DFT (r2SCAN) gives a sheet of PdTe₂ (strained -2% along both in-plane axes) a lowest ω_opt(Γ) (< 0 if imaginary) of 64.39 cm^-1.

DFT (LDA) gives P₂Se₃V₃ (#189) (remark: doubtful: it includes the strain energy of another functional's geometry) an E_f of -0.32 eV/atom.

DFT (PBEsol) predicts that BiIn₂Sb (#11) ((001) plane strained biaxially by +2.4%) has a volume of 29.0 Å³/atom.

DFT (LDA) gives B₂Fe₅Si (#140) ((001) plane strained biaxially by -2.4%) an electronic density of states near the Fermi level (within about 0.4 eV) of 0.908 states/eV per atom, a spin polarization around the Fermi energy of -39.94 % and a max. atomic spin moment m_s of 1.799 Bohr magnetons.

PET-MAD-S 1.6 (machine-learned potential) gives Ga3PAs2 (P3m1) a VRH shear modulus G of 43.08 GPa, an E_Hill of 106.5 GPa, a stiffness matrix element C11 of 132.7 GPa, a stiffness matrix element C12 of 38.83 GPa, a stiffness matrix element C13 of 30.42 GPa and a stiffness matrix element C33 of 142.0 GPa.

MACE-MPA-0 (machine-learned potential) predicts that RuCo2Ni (P4/mmm) has a volume of 11.8 Å³/atom.

PET-MAD-S 1.6 (machine-learned potential) gives AlInNSb (#156) a VRH shear modulus G of 30.73 GPa, an E_Hill of 80.61 GPa, a stiffness matrix element C11 of 103.7 GPa, a stiffness matrix element C12 of 50.88 GPa, a stiffness matrix element C13 of 48.32 GPa and a stiffness matrix element C33 of 146.3 GPa.

DFT (PBEsol) gives a sheet of ReTe₄V an E_vac − E_VBM of 4.77 eV.

DFT (PBE) predicts that Ag₂HfSb₄Sr (#99) (P = 2 GPa) has a volume of 24.5 Å³/atom.

hybrid DFT (HSE06) gives AsIn₃P₂ (#119) a calculated E_gap of 0.88 eV.

PBE+D3 gives Al₃As₈B₅ (#156) (remark: doubtful: it includes the strain energy of another functional's geometry) an E_f of 0.21 eV/atom.

PET-OMat-S (machine-learned potential) predicts that PW (#225) (P = 2.5 GPa) has a volume of 15.2 Å³/atom. Measurements on PW (Pnma) at ambient pressure find a volume of 14.39 Å³/atom (diffraction).

PET-MAD-S 1.6 (machine-learned potential) predicts that Al₅GaN₆ (#157) (remark: without LO-TO splitting) has a highest Γ-point phonon frequency of 725 cm^-1.

vdW-DF2 predicts that AlSb (F-43m) (on the lattice of GaSb) has a VRH shear modulus G of 25.95 GPa, an E_Hill of 62.57 GPa, a stiffness matrix element C11 of 60.49 GPa, a stiffness matrix element C12 of 22.87 GPa and a stiffness matrix element C44 of 32.20 GPa. As measured, unstrained AlSb (F-43m) has a shear modulus of 32.5 GPa (isotropic average), a C11 of 89.4 GPa (300 K) and a C44 of 41 GPa. As measured, unstrained AlSb (cubic, F-43m) has a C12 of 43.4 GPa. As measured, unstrained AlSb (zincblende, F-43m) has a Young's modulus of 79.4 GPa (isotropic polycrystal average).

DFT (PBEsol) predicts that Ba2Si (Fm-3m) (-1.5% biaxial strain in the (001) plane) has a density of 4.284 g/cm^3, a mean nearest-neighbour (NN) spacing of 3.366 angstrom, a d_min(Ba–first shell) of 3.366 angstrom, a longest Ba–neighbour distance in the first coordination sphere of 3.366 angstrom and an ε_zz (z normal to the (001) plane) of 0.679 %.

PET-OMat-S (machine-learned potential) gives NbO₈Ti₂V (#47) ((001) plane strained biaxially by -1%) a strain-induced change in total energy of 3.796 meV/atom and an average in-plane stress (tensile positive) of -5.584 GPa.

SevenNet-l3i5 (machine-learned potential) predicts that Mo₃N₄Ti (#164) ((0001) plane strained biaxially by -2%) has a volume of 9.9 Å³/atom.

PET-OMAD-S (machine-learned potential) predicts that Ag₃AsP₂Pb₃ (#174) has a stiffness matrix element C44 of 29.49 GPa.

PET-OMat-S (machine-learned potential) gives ordered Zr₀.₂₅Ti₁.₇₅N (#8) ((001) plane strained biaxially by -1%) a volume of 12.8 Å³/atom.

PBE0@PBE predicts that CdHgZn2S4 (Cm) (-3.6% biaxial strain in the (010) plane) has a calculated lowest direct bandgap of 2.632 eV.

DFT (PBE) predicts that ordered Mo₃Al₀.₅In₀.₅ (#200) has a volume of 16.1 Å³/atom.

DFT (LDA) gives a sheet of Ge₂SeSn₂Te₃ (remark: doubtful) an E_vac − E_VBM of 4.17 eV.

PET-OMat-S (machine-learned potential) predicts that C₂Nb₃W (#8) (+0.5% uniaxial strain parallel to [001]) has a strain-induced change in total energy of 0.312 meV/atom and an axial stress under uniaxial loading (tensile positive) of 1.476 GPa.

rev-vdW-DF2 gives Br₂HfMnO₂ (#25) (+2.4% uniaxial strain parallel to [010]) a calculated E_gap of 1.58 eV.